Simulation summary

formula & symmetry & system & functional & remark & result \\
\hline
Y$_{2}$Ni$_{2}$O$_{7}$ & Fd$\bar{3}$m & - & a learned potential, quasi-harmonic to first order, on a structure that the potential relaxed and DFT didn't & - & mean linear thermal expansion at 300 K by a learned potential 6.8 10⁻⁶/K; mean linear thermal expansion from 300 to 1000 K by a learned potential 8.5 10⁻⁶/K; mean Grüneisen parameter at 300 K by a learned potential 1.41; thermal pressure coefficient at 300 K by a learned potential 3.99 MPa/K; thermal expansion along a at 300 K by a learned potential 6.8 10⁻⁶/K; thermal expansion along b at 300 K by a learned potential 6.8 10⁻⁶/K \\
Ta$_{3}$ReSb$_{12}$O$_{32}$ & P1 & - & DFT (r2SCAN) & - & volume 13 Å³ per atom \\
GdHO & F-43m & - & an estimate of Ce³⁺'s light (PBEsol ΔSCF and a learned potential's force constants) & - & estimated Stokes shift of Ce³⁺ 0.24 eV; estimated width of each of Ce³⁺'s two emission bands at 300 K 265 meV \\
BaCdO2 & Pnma & - & DFT (r2SCAN) & - & bulk modulus 93 GPa \\
Hf$_{3}$Zr$_{9}$O$_{4}$ & R32 & - & DFT (r2SCAN) & - & volume 18 Å³ per atom \\
Cu$_{3}$Sn$_{2}$Ta$_{2}$O$_{12}$(1 0 0) & Pn$\bar{3}$ & - & r2SCAN+U & - & surface energy 1.4 J/m² \\
ThPa$_{2}$Te$_{9}$ & P2$_{1}$/c & - & optB86b-vdW & - & net magnetic moment 0.0 μB per atom \\
Zr$_{2}$VW$_{2}$ReO$_{16}$(0 0 1) & P$\bar{1}$ & - & band alignment in G0W0 (on r2SCAN's bands) & - & ionisation energy by G0W0 9.72 eV; electron affinity by G0W0 at the most stable face 7.29 eV \\
LiSm2Ni2 & P4/mbm & - & DFT (PBEsol) & - & bulk modulus 63 GPa \\
Ta$_{7}$N$_{9}$(10$\bar{1}$1) & P321 & - & DFT (r2SCAN) & - & surface energy 2.1 J/m² \\
TaMo5N9 & Cm & (010) surface & DFT (r2SCAN) & - & work function 4.0 eV \\
Ti2CoAl3 & Pmm2 & - & DFT (r2SCAN) & the magnetic order is undecided & largest atomic moment 0.93 μB; magnetisation 0.01 T; size of the spin polarisation at Fermi level 5 %; lead of parallel spins over the best other order -4 meV per magnetic atom \\
Rb$_{3}$Nd$_{3}$SeS$_{5}$ & P6$_{3}$ & - & DFT (r2SCAN) & - & volume 30 Å³ per atom \\
KInO2 & Pna21 & - & hybrid DFT (HSE06) & - & net magnetic moment 0.0 μB per atom \\
Mg$_{4}$Ag$_{3}$Tl(1 0 4) & P4/mmm & - & DFT (r2SCAN) & - & surface energy 0.8 J/m² \\
MoTeSe(1 0 0) & C2/m & - & r2SCAN+rVV10 & - & work function 4.9 eV \\
V3B4S & P-6m2 & - & DFT (r2SCAN) & - & density 5.25 g/cm³; energy above competing phases 86 meV/atom; cohesive energy 6.04 eV/atom; states at Fermi level 0.48 per eV per atom \\
NiMnFeSb$_{2}$(PO$_{4}$)$_{6}$ & P1 & - & r2SCAN+U & - & calculated band gap 0.5 eV \\
Cs$_{2}$Ag(01$\bar{1}$3) & P$\bar{3}$m1 & - & r2SCAN+rVV10 & - & work function 1.8 eV \\
RhVO4 & Cmcm & - & r2SCAN+U & - & overpotential of oxygen evolution 0.47 V; free energy of the step from OH to O 1.52 eV; free energy of adsorbed OH 0.35 eV; distance from 1.6 eV of the free energy of the step from OH to O 0.08 eV \\
PtTi$_{13}$O$_{28}$ & C2 & - & r2SCAN+U & - & shear modulus 63 GPa; Young's modulus 171 GPa \\
PtBe$_{12}$(1 0 1) & I4/mmm & - & DFT (r2SCAN) & - & surface energy 1.7 J/m² \\
CsSiF$_{5}$ & R3m & - & r2SCAN+rVV10 & - & formation energy -3.4 eV per atom \\
Ca$_{2}$LaGeS$_{4}$Cl$_{3}$(1 1 0) & Cmc2$_{1}$ & - & DFT (r2SCAN) & - & surface energy 0.3 J/m² \\
LaAs$_{3}$O$_{9}$ & C222$_{1}$ & - & DFT (r2SCAN) & - & volume 16 Å³ per atom \\
K$_{2}$Si$_{2}$O$_{5}$ (potassium disilicate) & I4/mcm & - & hybrid DFT (HSE06) & - & calculated band gap 4.9 eV \\
Ni$_{6}$IrPd & Fm$\bar{3}$m & - & DFT (r2SCAN) & - & formation energy 0.0 eV per atom \\
Pt4Cu3Ga & I4/mmm & - & DFT (r2SCAN) & - & density 15.78 g/cm³; energy above competing phases 9 meV/atom; cohesive energy 5.01 eV/atom; states at Fermi level 0.36 per eV per atom \\
La3Bi2Ga3O12 & I41/acd & - & DFT (r2SCAN) & - & volume 15 Å³ per atom \\
Cs$_{3}$Bi$_{7}$O$_{9}$Te$_{3}$ & P6$_{3}$ & - & a fit to the RPA's screening (on r2SCAN's bands) & - & inverse range of the screening 1.11 Å⁻¹ \\
Sn(CO$_{3}$)$_{2}$ (tin(IV) carbonate) & P2$_{1}$/c & - & DFT (r2SCAN) & - & calculated least direct gap 4.65 eV \\
Pd$_{3}$B(1 1 1) & Cmcm & - & DFT (r2SCAN) & - & surface energy 1.3 J/m² \\